PET-OMAD-S (machine-learned potential) predicts that YPdAs [P6$_{3}$mc] has a B$_{0}$ of 102 GPa.
DFT (r2SCAN) gives CaCdZn2S4 [Amm2] (-1.5% uniaxial strain along [100]) a theoretical direct gap E$_{g}$,dir of 2.139 eV.
AM05 gives AgNaSn$_{2}$Cl$_{6}$ [R3] (remark: doubtful: it includes the strain energy of another functional's geometry) a formation energy of -1.00 eV atom⁻¹.
DFT (PBEsol) gives LaRhBiO6 [P312] (remark: without LO-TO splitting) a highest optical phonon frequency at Γ of 640 cm⁻¹.
DFT (PBEsol) gives ordered IrIn$_{0.5}$Al$_{0.5}$ [P4/mmm] a formation energy of -0.48 eV atom⁻¹.
DFT (r2SCAN) gives CdPb$_{3}$Se$_{4}$ [Pm$\bar{3}$m] a volume of 27.9 Å3/atom.
PET-OMat-S (machine-learned potential) gives Ca2Ta2O7 [Fd-3m] (-3% uniaxial strain along [111]) an E(ε) − E(0) of 9.859 meV/atom and a uniaxial normal stress (compression negative) of -7.914 GPa.
MACE-MPA-0 (machine-learned potential) predicts that α-V$_{2}$O$_{5}$ (ε = +4.5% along [010], all other strain components zero) (remark: doubtful: it relaxed to a cell whose proportions differ from the given one's by over 8%; without LO-TO splitting) has a highest optical phonon frequency at Γ of 1015 cm⁻¹. Experiment gives unstrained V2O5 (layered V2O5 (PDF 41-1426), Pmmn) a highest zone-centre phonon of 996 cm⁻¹ (powder, operando Raman spectroscopy).
DFT (PBEsol) predicts that Cs$_{3}$TlIn$_{2}$O$_{6}$ [C2/m] has a formation energy of -1.33 eV atom⁻¹.
DD-r2SCANH predicts that Cs$_{4}$H$_{4}$S$_{2}$TeSe [Cm] has a theoretical band-gap energy of 5.22 eV.
GFN1-xTB (tight binding) gives In$_{2}$Al$_{2}$NP$_{3}$ [Pmm2] (ε = +3% along [010], all other strain components zero) a lowest zone-centre optic mode frequency (negative when imaginary) of 59.38 cm⁻¹.
DFT (r2SCAN) predicts that Be$_{2}$Zn$_{5}$S$_{4}$Se$_{3}$ [R3m] (remark: without LO-TO splitting) has a highest optical phonon frequency at Γ of 601 cm⁻¹.
DFT (r2SCAN) gives WC-type ZrSe [P-6m2] a second-order elastic constant C$_{33}$ of 250.0 GPa, a second-order elastic constant C$_{44}$ of 121.5 GPa, a Poisson's ratio (Voigt–Reuss–Hill average) of 0.243, a longitudinal sound speed in the polycrystalline material of 5.729 km s⁻¹, a polycrystalline transverse sound velocity of 3.340 km s⁻¹ and a Debye temperature derived from elastic moduli of 405.4 K.
DFT (PBEsol) predicts that K$_{4}$H$_{2}$ClBr [P2/m] (remark: doubtful) has a hole effective mass m$_{h}$* harmonically averaged over directions of 3.122 m0.
PET-OMat-S+D3(BJ) (machine-learned potential) predicts that SrCdAsI [R$\bar{3}$m] (-1% isotropic strain within the (0001) plane) has an E(ε) − E(0) of 1.357 meV/atom and a mean in-plane stress σ$_{∥}$ (positive = tensile) of -0.694 GPa.
DFT-LDA predicts that RbKAlF$_{5}$ [Pmmm] has a volume of 15.9 Å3/atom.